## Ta2Al4C5 (R-3m)
r²SCAN results
shear modulus of elasticity: 153 GPa
E-modulus: 374 GPa

## NaScGe2O6 (C2/c)
r2SCAN with the gap of HSE06, with independent particles results
largest principal refractive index in the long-wavelength limit: 1.78
E0 (Wemple-DiDomenico model): 10.7 eV

## SnSb2Te3 (P-3m1)
r²SCAN results
computed band-gap energy: 0.00 eV

## thortveitite-type Sc2Si2O7, wavelength: 193, thickness: 2000, diameter: 50, bias: 3, gap: HSE06, bands: semilocal, electron mobility: 41
a photodiode's simulation (drift-diffusion from r2SCAN and HSE06, with an input set by hand) results
remark: with an input set by hand; for evenly absorbed light, since the calculation absorbs none
photodiode cut-off frequency: 0.52 GHz
saturation current density J_sat: 137.9 A/cm²

## CsMgP (P4/nmm), temperature: 300
r2SCAN+rVV10 results
c-axis lattice thermal conductivity at room temperature from the Boltzmann transport equation with r2SCAN: 1.51 W/mK

## Mg3N2 (Pn-3m)
r²SCAN results
shear modulus of elasticity: 89 GPa
E-modulus: 211 GPa

## NaPd2Tl3 (Cmcm)
r²SCAN results
mean atomic volume: 22.3 Å³/atom

## PaCo12B6 (R-3m)
r²SCAN results
largest atomic magnetic moment: 1.34 μB
magnetisation μ0M: 0.55 T
absolute value of the spin polarization at EF: 10 %

## CdP4 (P21/c)
derived from AMSET without the carriers' screening of phonons (r2SCAN's bands fitted to HSE06's, with spin-orbit coupling), and from the phonons' Boltzmann equation (r2SCAN+rVV10) results
ZT_max (p-type, T = 600 K, κph scaled from 300 K): 0.502

## LaRhGa4Ge2 (P4/mmm)
r²SCAN results
mass per unit volume: 7.25 g/cm^3
energy above the convex hull of competing phases: 23 meV/atom
density of states at the Fermi level: 0.29 per eV per atom

## Li2BeGeSe4 (I-4)
r²SCAN results
compression modulus: 42 GPa

## Sc5Ga2Sb (Cmcm), (100) surface
r2SCAN+rVV10 results
surface energy σ: 1.44 J m⁻²

## Zr2Hg (I4/mmm)
r²SCAN results
mean atomic volume: 22.1 Å³/atom

## CuCr2O4 (I41/amd)
Boltzmann equation in the hybrid HSE06 results
remark: without scattering by spins
κL anisotropy (max/min) at room temperature from the HSE06 phonon BTE: 1.27
min. principal κL (300 K, BTE, HSE06): 6.05 W/mK
average lattice thermal conductivity at room temperature from the Boltzmann transport equation (HSE06): 7.12 W/mK

## BaLa3Te4 (Cmmm)
r2SCAN+rVV10 results
computed band-gap energy: 0.00 eV

## TaMo8 (I4/mmm)
the bands' velocities (r2SCAN, with PBEsol's spin-orbit correction) results
ħω_p (r2SCAN, incl. any SOC correction): 7.01 eV

## Ba6Rh2Ag (C2/m)
r²SCAN results
formation energy: -0.22 eV per atom

## RaCaF4 (Cmc21), (010) surface
r2SCAN+rVV10 results
surface energy σ: 0.51 J m⁻²

## GdSnTe (P4/nmm)
r2SCAN+rVV10 results
formation energy: -1.13 eV per atom

## Ca4HfZrO8 (Pbam)
r²SCAN results
total magnetic moment per atom: 0.00 μB per atom

## Sr11Ga4Sn3 (Fm-3m)
PBEsol results
compression modulus: 30 GPa

## Sr2Pd5Sb3 (Ibam)
r2SCAN, with independent particles results
film extinction coefficient at 248 nm: 1.59
film refractive index at 248 nm: 1.84

## Y2TiO5 (Cmc21)
HSE06 results
computed band-gap energy: 5.09 eV

## CsYCdSe3 (Cmcm)
HSE06's gap, shifted by Allen-Heine-Cardona theory (r2SCAN) and a learned potential's expansion (of a structure that only it relaxed) results
band gap at room temperature using r2SCAN phonons: 2.85 eV

## CoSn2 (I4/mcm)
r2SCAN+rVV10 results
mean atomic volume: 17.9 Å³/atom
measured: volume = 18.42 Å³/atom (diffraction)

## HgTeSe2 (001) (P21)
r2SCAN+rVV10 results
ionization energy: 5.21 eV

## Zr3ZnO (Cmcm)
r²SCAN results
ω_log (r2SCAN): 17.4 meV
clean-limit London penetration depth (r2SCAN): 70 nm
r2SCAN superconducting coherence length in the clean limit: 249 nm
r2SCAN superconducting gap anisotropy on the Fermi surface: 30 %
r2SCAN-calculated λ × mean-squared phonon energy: 229 meV²

## Mg2Ru3O8 (C2/m)
HSE06 results
computed min. direct gap: 1.11 eV

## GaGeO3 (P-31m)
r²SCAN results
r2SCAN-BTE phonon thermal conductivity at room temperature, maximised over all directions: 29.96 W/mK

## Co3GaGe2 (P6/mmm)
r²SCAN results
largest atomic magnetic moment: 0.92 μB
magnetisation μ0M: 0.00 T
absolute value of the spin polarization at EF: 0.00 %
energy gain of the FM state over the most stable alternative spin configuration: -18 meV per magnetic atom

## ZrCoP (Pnma), (112) surface, no spin
r2SCAN+rVV10 results
electron work function: 3.99 eV

## ScSbS3 (Pnma), temperature: 300
r2SCAN+rVV10 results
r2SCAN-BTE phonon thermal conductivity at room temperature, maximised over all directions: 5.29 W/mK
average lattice thermal conductivity κL at room temperature without isotope scattering (Boltzmann transport equation, r2SCAN): 2.67 W/mK
4ph scattering rate Γ_4ph normalised by the total rate for heat-carrying modes at room temperature (BTE with r2SCAN force constants): 11.2 %
phonon MFP at 50% of cumulative κL at room temperature from the Boltzmann transport equation with r2SCAN: 13.1 nm
a-axis lattice thermal conductivity at room temperature (r2SCAN, phonon BTE): 1.50 W/mK
lattice thermal conductivity along the b axis at room temperature (BTE, r2SCAN): 5.29 W/mK